Simulation summary

When rhombohedral KTe2Zr (R3m, #160) is calculated with DFT (PBEsol), the volume per atom is 30 Å³/atom.
We ran DFT (PBEsol) on tetragonal Ba2CuF2O2 (I4/mmm, #139) and found that its volume per atom is 16 Å³/atom.
When tetragonal Ga2MgTi2 (P4/mbm, #127) is calculated with DFT (r2SCAN), the volume per atom is 17 Å³/atom.
When monoclinic In3La2Te6Y (C2/m, #12) is calculated with DFT (r2SCAN), the volume per atom is 36 Å³/atom.
When monoclinic FeSTe (P2/m, #10) is calculated with mBEEF, the volume per atom is 18 Å³/atom.
We ran PET-OMat-S (machine-learned potential) on orthorhombic Cr2MnO8Ta (Cmmm, #65) (remark: not the ground state) and found that its volume per atom is 11 Å³/atom.
We ran r2SCAN+D3(BJ) on monoclinic CuPt4Sn (C2/m, #12) and found that its volume per atom is 15 Å³/atom.
We ran EAM (force field) on triclinic Co3Fe2Ni4Pt3 (P-1, #2) and found that its volume per atom is 12 Å³/atom.
When NbSe2 (P-6m2) is measured, the volume is 22.24 Å³/atom (diffraction). We ran HSE06+D3(BJ) on 1T-NbSe2 (P-3m1) and found that its volume per atom is 20 Å³/atom.
We ran DFT (r2SCAN) on Pd5Ag2Au2Sn3 (Imm2) and found that its volume per atom is 17 Å³/atom.
When monoclinic La2P2RhRu3Si2 (C2, #5) is calculated with SOGGA, the volume per atom is 17 Å³/atom.
When Sc2SeSTe (Cm) is calculated with r2SCAN+rVV10, the volume per atom is 25 Å³/atom.
We ran hybrid DFT (HSE06) on tetragonal CdKNaS4Sn (I-4, #82) and found that its volume per atom is 27 Å³/atom.
When tetragonal ordered Mg0.2Hg0.4Zn0.4Se (I-4m2, #119) is calculated with hybrid DFT (HSE06), the volume per atom is 26 Å³/atom.
When LuTaO4 (P2/c) is measured, the volume is 11.92 Å³/atom (diffraction). When M'-LuTaO4 (P2/c) is calculated with OFR2, the volume per atom is 12 Å³/atom.
We ran DFT (PBEsol) on orthorhombic Al3Co5Ga3 (Imm2, #44) and found that its volume per atom is 12 Å³/atom.
We ran SevenNet-0 (machine-learned potential) on tetragonal CoFe2Si (I4/mmm, #139) and found that its volume per atom is 11 Å³/atom.
We ran r2SCAN+D3(BJ)-ATM on tetragonal InMg2Pt2Zn (P-4m2, #115) and found that its volume per atom is 20 Å³/atom.
We ran DFT (r2SCAN) on CsTlTeSe2 (C2/m) and found that its volume per atom is 37 Å³/atom.
We ran hybrid DFT (HSE06) on tetragonal Pt2RhTi3 (P4/mmm, #123) and found that its volume per atom is 15 Å³/atom.
We ran PET-OMAD-S+D3(BJ) (machine-learned potential) on rhombohedral AsCaClZn (R-3m, #166) and found that its volume per atom is 22 Å³/atom.
When Zr5Ga3 (I4/mcm) is calculated with DFT (r2SCAN), the volume per atom is 20 Å³/atom.
We ran PET-OMat-S (machine-learned potential) on monoclinic ordered Hg0.25Cd0.75Te (Cm, #8) and found that its volume per atom is 37 Å³/atom.
We ran PET-MAD-S 1.6 (machine-learned potential) on orthorhombic ordered Mg0.5Zn0.5Se (Pmc21, #26) and found that its volume per atom is 25 Å³/atom.